* LaPdIrGe2 (lanthanum palladium iridium germanide) (I-4m2): SevenNet-0 (machine-learned potential) (remark: without LO-TO splitting) highest optical phonon frequency at Γ 207 cm⁻¹
* D022 tantalum trialuminide: PET-OMAD-S (machine-learned potential) average volume per atom 15.6 Å³/atom [measured: volume = 15.75 Å³/atom (293 K, diffraction)]
* C2 Cs1 O2 (C2/m): PBEsol (remark: without LO-TO splitting) highest optical phonon frequency at Γ 1774 cm⁻¹
* MgS (R3m): PBEsol (remark: without LO-TO splitting) highest optical phonon frequency at Γ 369 cm⁻¹ [measured: MgS (Fm-3m): highest zone-centre phonon = 240 cm⁻¹ (infrared spectroscopy)]